First-principles data

CsInI4 (space group Cmmm)
functional: DFT-PBEsol
m<sub>h</sub>* (harmonic average over directions): 2.272 m₀

Zn2SnGeO6 (space group R3), -2% biaxial strain in the (0001) plane
functional: HSE06@PBE
calculated minimum vertical band gap: 3.709 eV

BInSb<sub>2</sub> (space group R3m, No. 160), at p = 1.5 GPa
functional: DFT-r2SCAN
cell length a: 4.099 Å
lattice constant c: 21.11 Å
density ρ: 5.986 g/cm^3
mean nearest-neighbour distance: 2.425 Å
minimum first-shell distance around In: 2.706 Å
distance from In to its farthest first-shell neighbor: 2.787 Å

Co<sub>2</sub>O<sub>5</sub>Sr<sub>2</sub> (space group P4/mmm, No. 123), magnetic ordering: ferromagnetic
functional: DFT-PBE
magnetic moment: 0.58 μB per atom

HfAgTeSe (space group R3m), at 8 GPa
functional: DFT-PBE
mean density of states in a window of roughly ±0.2 eV centred on E<sub>F</sub>: 0.517 states/eV per atom
mean Fermi velocity ⟨v<sub>F</sub>⟩: 4.901 10⁵ m/s

Al<sub>2</sub>Bi<sub>3</sub>In (space group I-4m2, No. 119)
functional: DFT-PBEsol
calculated electronic band gap: 0.00 eV

L10 CoPt (space group P4/mmm, No. 123), opposite spins on successive (001) layers
functional: DFT (LDA)
magnetic moment: 0.00 μB per atom
lab value: CoPt (P4/mmm): net moment 1.2 μB/atom

GaNaSSe (space group P3m1, No. 156), in the AgGaSSe lattice
functional: PBE+D3(BJ)
mean density of states in a window of roughly ±0.2 eV centred on E<sub>F</sub>: 0.696 states/eV per atom

CdHgS<sub>4</sub>Zn<sub>2</sub> (space group P3m1, No. 156), (0001)-plane biaxial strain: +2%, cell clamped out of plane
functional: DFT-r2SCAN
mean nearest-neighbour distance: 2.434 Å
minimum first-shell distance around Zn: 2.343 Å
distance from Zn to its farthest first-shell neighbor: 2.439 Å

ordered CdTe<sub>0.25</sub>Se<sub>0.75</sub> (space group P-43m, No. 215)
functional: PET-OMat-S (machine-learned potential)
lowest zone-center optical phonon frequency (negative if imaginary): 40.89 cm⁻¹

ordered Cd<sub>0.25</sub>Zn<sub>0.75</sub>Te (space group P-43m, No. 215)
functional: rev-vdW-DF2
m<sub>h</sub>* (harmonic average over directions): 0.158 m₀

ordered Hf<sub>0.25</sub>Zr<sub>0.75</sub>Si (space group Pm, No. 6)
functional: DFT-PBEsol
V/N: 17.1 Å³/atom

NbSe<sub>4</sub>W (space group P-3m1, No. 164)
functional: DFT (LDA)
remark: doubtful: it includes the strain energy of another functional's geometry
ΔH<sub>f</sub>: -0.74 eV atom⁻¹

AlN<sub>3</sub>Ti<sub>4</sub> (space group P6<sub>3</sub>/mmc, No. 194), under biaxial strain of -1.6% in the (0001) plane
functional: DFT-PBEsol
V/N: 10.8 Å³/atom
lab value: unstrained AlN3Ti4 (P63/mmc): volume 11.33 Å³/atom (diffraction)

MoS<sub>3</sub>SeTa (space group P3m1, No. 156), under biaxial strain of +0.5% in the (0001) plane
functional: rev-vdW-DF2
V/N: 19.4 Å³/atom

FePd (space group P-6m2, No. 187)
functional: PBE+D2
mean density of states in a window of roughly ±0.2 eV centred on E<sub>F</sub>: 0.929 states/eV per atom
mean Fermi velocity ⟨v<sub>F</sub>⟩: 3.353 10⁵ m/s
spin polarization P close to the Fermi level: -71.12 %
maximum atom-resolved spin moment: 2.906 Bohr magnetons
lab value: FePd (CuAu (L1_0) type, ordered, P4/mmm): ordered moment 2.9 μB (for Fe, extrapolated to 0 K, neutron diffraction and magnetization)

In5Cl9 (space group R-3c), +2.4% biaxial strain in the (0001) plane, other dimensions held
functional: DFT-PBEsol
mean nearest-neighbour distance: 2.647 Å
minimum first-shell distance around Cl: 2.431 Å
distance from Cl to its farthest first-shell neighbor: 2.664 Å

BiO<sub>4</sub>Sb (space group Cmcm, No. 63)
functional: DFT-PBEsol
remark: doubtful: it includes the strain energy of another functional's geometry
ΔH<sub>f</sub>: -1.37 eV atom⁻¹

Re<sub>3</sub>S<sub>4</sub>Te<sub>4</sub>Ti (space group R3m, No. 160)
functional: PET-MAD-S 1.6 (machine-learned potential)
ΔH<sub>f</sub>: -0.63 eV atom⁻¹

Cd<sub>2</sub>MoO<sub>7</sub>Si (space group Cm, No. 8), uniaxial strain ∥ [010]: -2%
functional: DFT-PBEsol
cell length a: 6.639 Å
length of lattice vector b: 8.965 Å
lattice constant c: 5.111 Å
density ρ: 5.104 g/cm^3
mean nearest-neighbour distance: 1.796 Å
minimum first-shell distance around Mo: 1.774 Å

Zr4CN3 (space group Pm-3m)
functional: DFT-PBEsol
mean density of states in a window of roughly ±0.2 eV centred on E<sub>F</sub>: 0.298 states/eV per atom
Voigt–Reuss–Hill shear modulus: 166.3 GPa
E<sub>VRH</sub>: 411.8 GPa
elastic modulus C<sub>11</sub>: 548.6 GPa
elastic modulus C<sub>12</sub>: 119.0 GPa
elastic modulus C<sub>44</sub>: 140.0 GPa

ordered GaP<sub>0.25</sub>As<sub>0.75</sub> (space group Amm2, No. 38), in the In<sub>4</sub>PAs<sub>3</sub> lattice
functional: DFT-PBEsol
Voigt–Reuss–Hill shear modulus: 30.62 GPa
E<sub>VRH</sub>: 61.08 GPa
Poisson's ratio (Voigt–Reuss–Hill average): -0.003
polycrystalline P-wave velocity: 3.889 km/s
speed of sound (shear waves, polycrystal): 2.754 km/s
Debye temperature Θ<sub>D</sub> from the average sound velocity: 294.5 K

ordered AlSe<sub>0.25</sub>S<sub>0.75</sub> (space group P-3m1, No. 164), P-3m1 ordering, 17% unlike pairs
functional: PBE+D3(BJ)
conduction-band effective mass: 0.54 m₀

Pt3NiAl4 (space group R3)
functional: vdW-DF2
ΔH<sub>f</sub>: -0.91 eV atom⁻¹